Simulation summary

| Crystal | Space group | Functional | Remark | Result | experiment |
|---|---|---|---|---|---|
| hexagonal BaCoO<sub>3</sub> | - | r2SCAN meta-GGA | the magnetic order is undecided | largest atomic moment 0.77 μB; magnetisation 0.18 T; size of the spin polarisation at Fermi level 100 %; lead of parallel spins over the best other order 3.1 meV per magnetic atom | ordered moment = 0.53 μB (for Co, by neutron diffraction, on a powder) |
| Co<sub>2</sub>FeSb<sub>3</sub>O<sub>12</sub> | P2<sub>1</sub>2<sub>1</sub>2, #18 | r2SCAN+U | - | largest atomic moment 3.93 μB; magnetisation 0.00 T; lead of parallel spins over the best other order -117 meV per magnetic atom | - |